HgPBr (space group Cm), sheet, 3 layers
functional: LDA
remark: doubtful
EA: 3.66 eV

YSeH (space group P-6m2, #187), (11-20) surface plane, film thickness 5.7 Å
functional: HSE06@PBE
EA: 2.78 eV

ordered Sc0.5Al0.5N (space group R3m, #160), (11-20) surface plane, film thickness 8.2 Å
functional: BLYP
EA: 2.13 eV

In2CS (space group P3m1, #156), (11-20) surface plane, film thickness 7.6 Å
functional: LDA
EA: 4.85 eV

B2NP (space group R3m, #160), (11-20) surface plane, film thickness 7.2 Å
functional: PBEsol
EA: 4.93 eV

rutile HfO2, (0 0 1) surface plane, film thickness 6.4 Å
functional: PBE
EA: 2.31 eV
measured: HfO2 (phase not stated): electron affinity 2.7 eV

GaS (space group R-3m, #166), two-dimensional (2D) nanosheet, 1-layer slab
functional: PBE+D3(BJ)
EA: 3.72 eV

Al4GeO8 (space group C2/m, #12), (0 0 1) surface plane, film thickness 15.2 Å
functional: LDA
EA: 4.79 eV

ordered NbAs0.5P0.5 (space group Imm2, #44), (0 1 0) surface plane, film thickness 3.4 Å
functional: PBE
EA: 4.79 eV

K5Cl3Br2 (space group Immm), (100) surface, 4.5 Å film
functional: PBE
EA: 0.78 eV

rhombohedral InSe, two-dimensional (2D) nanosheet, layer count 3
functional: HSE06@PBE
EA: 4.50 eV
measured: InSe (layered, R3m): electron affinity 4.45 eV (few layers)

chalcopyrite CuInS2 (space group I-42d), (110) surface, 9.7 Å film
functional: PBE
EA: 4.42 eV
measured: CuInS2 (chalcopyrite, I-42d): electron affinity 4.04 eV